Computed values

We ran HSE06 on the (11-20) surface of PbSnO3 (R-3) (10.9 Å film) and found that its theoretical smallest direct gap is 4.235 eV. In experiments on bulk PbSnO3 (Fd-3m), the band gap is 2.8 eV (powder, UV-vis diffuse reflectance).
When a Sn substitutional on Bi (SnBi) in AgBiF4 (I41md) (1-in-4 replacement) is calculated with r2SCAN (remark: doubtful), the theoretical widest gap near the Fermi level is 1.263 eV.
When a neutral H interstitial defect (H(i)) in Sc2Pd8Te (P4/mmm) (33 atoms/cell) is calculated with r2SCAN, the largest shift of a host atom is 0.091 Å.
We ran LDA on a Sn substitutional on Zn (SnZn) in ZnWO4 (P2/c) (1-in-4 replacement) (remark: doubtful: it includes the strain energy of another functional's geometry) and found that its substitution energy is 1.5 eV.
We ran LDA on BaAl2Ga2O7 (P63/m) and found that its hole mass (harmonic mean over directions) is 2.206 m_e.
We ran mBEEF on the (100) surface of Nb3Al2 (P4/mbm) (17.4 Å film) and found that its work function is 4.2 eV.
We ran HSE06 on a neutral Cu-on-Pt antisite defect (CuPt) (next to 10 Cu and 2 Pt) in Pt3Cu5 (Cmmm) (32 atoms/cell) and found that its density of states within about 0.4 eV of the Fermi level is 0.339 states/eV per atom.
We ran PBEsol on SrNi4O8 (R-3m) (remark: doubtful: the moment doesn't fit the electron count, so bands are partly filled on this k-mesh) and found that its density of states within about 0.4 eV of the Fermi level is 0.645 states/eV per atom, its spin polarisation near the Fermi level is 45.57 % and its largest spin moment on one atom is 0.990 μB.
We ran HSE06 on a neutral Hf vacancy (site 2 of 3) in Hf3Ti2W3C4 (P3m1) (48-atom cell, from the pure elements) (remark: doubtful: it includes the strain energy of another functional's geometry) and found that its defect formation energy is 4.5 eV.
When Cu10AlZn3Ga2 (Amm2) is calculated with r2SCAN, the density of states within about 0.4 eV of the Fermi level is 0.246 states/eV per atom.
When the (11-20) surface of Hf4AlC2Se (P-6m2) (5.0 Å film) is calculated with HSE06, the theoretical band gap is 0.0 eV.
When Ca8Y (I4/mmm) is calculated with SevenNet-0 (machine-learned potential), the volume is 41 Å³/atom.
We ran BEEF-vdW on TiVO4 (100) (Pmma) (slab thickness = 7.6 Å) and found that its density of states within about 0.2 eV of the Fermi level is 0.243 states/eV per atom, its spin polarisation near the Fermi level is 85.43 % and its largest spin moment on one atom is 1.407 μB.
We ran HSE06 on Zn2In3 (100) (P4/mbm) (slab thickness = 10.8 Å) (remark: doubtful: it includes the strain energy of another functional's geometry) and found that its surface energy is 0.5 J/m2.
We ran PBEsol on the (110) surface of SrIrCuO5 (C2/c) (10.1 Å film) (remark: doubtful) and found that its work function is 4.5 eV.
When As substituting for Se (next to 2 Ti and 1 Zr) in a sheet of HfZrTi2Se8 (1 in 32) is calculated with HSE06 (remark: doubtful: a missing or small moment may come from starting with too little spin, or none), the work function is 6.0 eV.